First-principles data

C12H8N2O4 in P-1, #2 / r²SCAN+D3(BJ)-ATM / computed lowest direct band-gap energy E_dir: 2.690 eV
Sn2GePb in P-6m2 / r²SCAN / volume per atom: 33.5 Å³ per atom
Au1 Mg1 Sb1 in P63/mmc, #194 / sX-LDA / computed band gap: 0.00 eV
C1 Ca2 in Fm-3m, #225 / M05-2X / computed lowest direct band-gap energy E_dir: 3.163 eV
Cr2 Mo1 N5 Nb2 in P1, #1 / PBEsol / total magnetic moment per atom: 0.31 μB/atom
Ti5Ni2Si2Ge2 in P3m1 / r²SCAN / crystal density: 5.536 g/cc / ⟨dNN⟩: 2.504 angstrom / lattice parameter a: 4.329 angstrom / cell parameter along the c axis: 10.31 angstrom / mean distance between the Ti site and its first-shell neighbors: 2.736 angstrom
Bi1 Ge1 Li1 S3 in P3m1, #156 / GAM / hole effective mass mh* harmonically averaged over directions: 1.244 m_0 / elastic stiffness c11: 60.19 GPa / elastic stiffness c12: 43.86 GPa / elastic stiffness c13: 12.56 GPa / elastic stiffness c33: 31.46 GPa
Au1 K1 P1 Se3 in C2/m, #12 / HSE06 / computed band gap: 2.05 eV [expt.: band gap 1.93 eV (powder, 295 K, diffuse reflectance absorption edge)]
1T-VTe2 in P-3m1, #164, under biaxial strain of -1.5% in the (0001) plane / r²SCAN+rVV10 / computed band gap: 0.00 eV
Po1 S1 Zr1 in Pnma, #62, +1% [100] uniaxial strain / r²SCAN+rVV10 / volume per atom: 28.6 Å³ per atom
Cd3 Se3 Sn2 Te2 in R-3m, #166 / PBEsol / heat of formation: -0.38 eV per atom
MnNiSi in P63/mmc / LDA / heat of formation: -0.45 eV per atom
C4H10N2O4 in P212121, #19, -1.5% biaxial (001) strain at constant perpendicular cell length / LDA / computed band gap: 4.76 eV [expt.: unstrained C4H10N2O4 (P212121): optical gap 5.1 eV (single crystal, UV-vis absorbance and diffuse reflectance edge)]
21H-SiC, under biaxial strain of +2% in the (0001) plane / DD-r²SCANH / computed band gap: 2.71 eV [expt.: unstrained SiC (α (hexagonal), P63mc): band gap 2.9 eV]
Ga2 Se1 Te1 in P63mc, #186 / HSE06+D3 / computed band gap: 1.32 eV [expt.: GaTe0.5Se0.5 (alloy, monoclinic, C2/m): band gap 1.8 eV (nanostructure, photoluminescence)]
Mo1 Te4 V2 in C2/m, #12 / PET-OMat-S (machine-learned potential) / Voigt–Reuss–Hill shear modulus: 20.80 GPa / E_VRH: 55.22 GPa / ν_VRH: 0.328 / vL (polycrystal): 3.397 km/s / transverse wave speed cT in a polycrystalline solid: 1.720 km/s / Debye characteristic temperature from elastic data: 199.3 K